Computed values

Formula, Space group, Case, Method, Remark, Result, measured
Pt4Pd2Si3, #38, +2.25% shear strain between [010] and [100], PET-MAD-S 1.6 (machine-learned potential), -, ΔE vs. the undeformed cell 1.316 meV per atom; stress in shear 1.297 GPa, -
Mn3SnP, #166, -, GGA-PBE, -, density 6.272 g/cc; average nearest-neighbour interatomic distance 2.342 angstrom; unit-cell edge length a 5.831 angstrom; unit-cell parameter c 8.483 angstrom; P-site bond length averaged over the 6 nearest neighbours 2.198 angstrom, -
Bi3Te2Se, P3m1, -, GFN1-xTB (tight binding), -, elastic stiffness constant C44 28.68 GPa, -
CdHgZnTe3, #156, +0.8% uniaxial strain along [11-20], Stillinger-Weber (force field), -, atomic volume 32.0 A^3/atom, -
wurtzite CdS, #186, -1.6% uniaxial strain along [11-20], GGA-PBEsol, -, mean lateral strain ε_lat 0.573 %, -
ordered Ge0.5Si0.5O2, #5, -, GGA-PBE, -, atomic volume 16.0 A^3/atom, -
CsInSe3, #14, on the lattice of CsInTe3, HSE06@PBE, -, calculated bandgap energy 2.39 eV, -
TiWAl, #42, -, GGA-PBE, -, atomic volume 16.1 A^3/atom, -
ordered MoS0.5Se1.5, #156, -, GFN1-xTB (tight binding), doubtful: it relaxed to a cell whose proportions differ from the given one's by over 8%, mh* (harmonic average over directions) 1.249 m_0, -
SnPb3S2Se2, -, 2D form, GGA-PBE, -, calculated smallest direct gap 1.490 eV, -
Ho2YNi9Zn6, P6/mmm, -, GGA-PBE, -, unit-cell edge length a 8.835 angstrom; unit-cell parameter c 3.927 angstrom, -
Ba3ZrTi2O9, #35, -, PBE0, -, calculated bandgap energy 4.45 eV, -
CoPdSi4, #123, -, GGA-PBEsol, without LO-TO splitting, maximum zone-center phonon frequency (no LO-TO splitting) 396 cm^-1, -
MnWCoNi, Fmmm, +1.5% biaxial strain in the (001) plane, GGA-PBE, -, density of states at the Fermi level 1.254 states/eV per atom, -
FeSbO4, #22, +0.8% biaxial strain in the (100) plane, r2SCAN+rVV10, -, net magnetic moment μ 0.00 μ_B/atom, -
PdAu4Cu3Sn4, C2/m, -, DFT-LDA, -, density of electronic states g(E) within roughly 0.4 eV on either side of the Fermi level 0.319 states/eV per atom; Voigt–Reuss–Hill shear modulus 35.22 GPa; Hill-averaged Young's modulus 96.63 GPa; νH 0.372; vL (polycrystal) 3.732 km/s; polycrystalline shear wave velocity 1.686 km/s, -
TaNbN2, P-6, -0.5% biaxial strain in the (0001) plane, GGA-PBE, -, atomic volume 11.5 A^3/atom, -
ordered Ta0.5Nb0.5O2, #65, -, GGA-PBE, -, density of electronic states g(E) within roughly 0.2 eV on either side of the Fermi level 0.484 states/eV per atom, -
MgTiO3, #12, -, GGA-PBE, doubtful: it includes the strain energy of another functional's geometry, formation energy -2.92 eV per atom, "MgTiO3 (R-3): formation enthalpy -3.26 eV/atom (298 K, Kubaschewski's thermochemical tables)"
ordered Ta0.5Nb0.5C, #174, -, RPBE, -, density of electronic states g(E) within roughly 0.4 eV on either side of the Fermi level 0.526 states/eV per atom, -
Cu2In2Bi, #156, -, PET-OMat-S (machine-learned potential), -, incompressibility 58 GPa, -
Sn4NF4Cl, #8, -, DFT-LDA, doubtful: it includes the strain energy of another functional's geometry, formation energy -1.51 eV per atom, -
TiWSi2, #25, -, DFT-LDA, -, calculated bandgap energy 0.00 eV, -
Mg3Cd3S5Se, #156, -, GGA-PBEsol, -, density 4.715 g/cc; average nearest-neighbour interatomic distance 2.649 angstrom; unit-cell edge length a 3.777 angstrom; unit-cell parameter c 18.51 angstrom; Cd-site bond length averaged over the 6 nearest neighbours 2.709 angstrom, -
ordered GeS0.5Se1.5, -, 2D form, PBE+SOC, doubtful, work function Φ 5.64 eV, -
LiSn2As2, #166, -, GGA-PBEsol, -, density of electronic states g(E) within roughly 0.2 eV on either side of the Fermi level 0.302 states/eV per atom, -
LaNbO4, #13, -, MACE-MPA-0 (machine-learned potential), -, Voigt–Reuss–Hill shear modulus 49.78 GPa; Hill-averaged Young's modulus 132.0 GPa; νH 0.326; vL (polycrystal) 5.774 km/s; polycrystalline shear wave velocity 2.932 km/s; Debye temperature from elastic wave velocities 404.6 K, -
ordered Hf0.5Ti0.5Se2, #164, +3% uniaxial strain along [11-20], rev-vdW-DF2, -, atomic volume 23.5 A^3/atom, -
NbWAl6, #65, -, GGA-PBEsol, -, Debye temperature from elastic wave velocities 536.5 K, -
WSiC2, #186, +3% biaxial strain in the (0001) plane, WC, -, density of electronic states g(E) within roughly 0.2 eV on either side of the Fermi level 0.487 states/eV per atom, -
TiNbAlC, #187, P-6m2 order with 0% unlike pairs, SCAN, doubtful: it includes the strain energy of another functional's geometry, ΔE relative to the P-3m1 configuration 2.647 meV per atom, -
CuZr, #8, "+3% biaxial strain in the (010) plane, other dimensions held", MACE-MPA-0 (machine-learned potential), -, "ΔE vs. the undeformed cell 20.32 meV per atom; average in-plane normal stress (+ tensile, − compressive) 5.804 GPa", -